DFT results

Sc4MoIr3 intermetallic (#139) | PET-OMat-S (machine-learned potential) (remark: without LO-TO splitting) | highest zone-center phonon frequency: 300 cm-1
BaCo3Ni2 intermetallic (#191) | r²SCAN (remark: without LO-TO splitting) | highest zone-center phonon frequency: 250 cm-1
C10H10Br6IN2P (#12) | HSE06+D3(BJ) (remark: without LO-TO splitting) | highest zone-center phonon frequency: 3234 cm-1
C30H32N2O2 (P-1), at 4 GPa | HSE06+D3(BJ) (remark: doubtful: the cell isn't fully relaxed; without LO-TO splitting) | highest zone-center phonon frequency: 3248 cm-1
TiSnPt10P2 (titanium tin platinum phosphide) (#139) | PET-MAD-S 1.6 (machine-learned potential) (remark: without LO-TO splitting) | highest zone-center phonon frequency: 326 cm-1
B4 magnesium monosulfide, started as wurtzite | GGA-PBEsol (remark: doubtful: two programs disagree under PBEsol; without LO-TO splitting) | highest zone-center phonon frequency: 339 cm-1; vs observed: MgS (Fm-3m): highest zone-centre phonon = 240 cm⁻¹ (infrared spectroscopy)
C16H8N2 (#2), at 2 GPa | PET-OMat-S+D3(BJ) (machine-learned potential) (remark: without LO-TO splitting) | highest zone-center phonon frequency: 3170 cm-1
rorisite (CaFCl) (#129) | GGA-PBEsol (remark: without LO-TO splitting) | highest zone-center phonon frequency: 339 cm-1
Pd2TeSe6 (P-31m) | r²SCAN (remark: without LO-TO splitting) | highest zone-center phonon frequency: 213 cm-1
AuRhSe2 (gold rhodium selenide) (#194) | GGA-PBEsol (remark: without LO-TO splitting) | highest zone-center phonon frequency: 288 cm-1
NbFe2Au8 (C2/m) | PET-OMat-S (machine-learned potential) (remark: without LO-TO splitting) | highest zone-center phonon frequency: 182 cm-1
LiZnIn2 intermetallic (#166) | PET-MAD-S 1.6 (machine-learned potential) (remark: without LO-TO splitting) | highest zone-center phonon frequency: 339 cm-1
Ra2SH2 (#139) | GGA-PBEsol (remark: without LO-TO splitting) | highest zone-center phonon frequency: 875 cm-1
NbBi6O12 (niobium bismuth oxide) (#148) | SevenNet-l3i5 (machine-learned potential) (remark: without LO-TO splitting) | highest zone-center phonon frequency: 720 cm-1
Hf3Ta2SbN6 (#156) | MACE-MPA-0 (machine-learned potential) (remark: without LO-TO splitting) | highest zone-center phonon frequency: 649 cm-1
MgZnTiO4 (magnesium zinc titanium oxide) (#8) | MACE-MPA-0+D3(BJ) (machine-learned potential) (remark: without LO-TO splitting) | highest zone-center phonon frequency: 707 cm-1
Ni3Bi2Te2 (nickel bismuth telluride) (#12) | PET-OMat-S (machine-learned potential) (remark: without LO-TO splitting) | highest zone-center phonon frequency: 195 cm-1
Mo6Al2C (I4/mmm) | SevenNet-0 (machine-learned potential) (remark: without LO-TO splitting) | highest zone-center phonon frequency: 660 cm-1
MnSO4 (manganese sulphate) (#63), -2.4% biaxial strain in the (001) plane | r²SCAN (remark: without LO-TO splitting) | highest zone-center phonon frequency: 1247 cm-1
Ca2Ti2O5 (Pmmm) | MACE-MPA-0 (machine-learned potential) (remark: without LO-TO splitting) | highest zone-center phonon frequency: 652 cm-1
Zr4PdNi intermetallic (#97) | HSE12 (remark: without LO-TO splitting) | highest zone-center phonon frequency: 220 cm-1
BaCuGa2 intermetallic (#63) | GGA-PBEsol (remark: without LO-TO splitting) | highest zone-center phonon frequency: 212 cm-1
Co2Pt3Ni2 intermetallic (#160) | SevenNet-l3i5 (machine-learned potential) (remark: without LO-TO splitting) | highest zone-center phonon frequency: 315 cm-1
C8H8BrNO2 (#4), at 1 GPa | r2SCAN+D3(BJ) (remark: without LO-TO splitting) | highest zone-center phonon frequency: 3620 cm-1
Na2CuAsO4 (#1) | MACE-MPA-0 (machine-learned potential) (remark: doubtful; without LO-TO splitting) | highest zone-center phonon frequency: 712 cm-1
Fe3Co2Pd intermetallic (#164) | MACE-MPA-0 (machine-learned potential) (remark: without LO-TO splitting) | highest zone-center phonon frequency: 254 cm-1
MgCuZn4O6 (magnesium copper zinc oxide) (#143) | SevenNet-l3i5 (machine-learned potential) (remark: without LO-TO splitting) | highest zone-center phonon frequency: 497 cm-1
Lu2SbO2 (#139) | HSE (remark: without LO-TO splitting) | highest zone-center phonon frequency: 577 cm-1
C4H8N10O8 (#2) | r2SCAN+D3(BJ) (remark: without LO-TO splitting) | highest zone-center phonon frequency: 3470 cm-1
Li3PtPd8 intermetallic (#166) | PET-OMAD-S (machine-learned potential) (remark: without LO-TO splitting) | highest zone-center phonon frequency: 317 cm-1
W3Mo2Ru5 intermetallic (#123) | GGA-PBEsol (remark: without LO-TO splitting) | highest zone-center phonon frequency: 216 cm-1
PtCo3Ga4 (R3) | SevenNet-l3i5 (machine-learned potential) (remark: without LO-TO splitting) | highest zone-center phonon frequency: 259 cm-1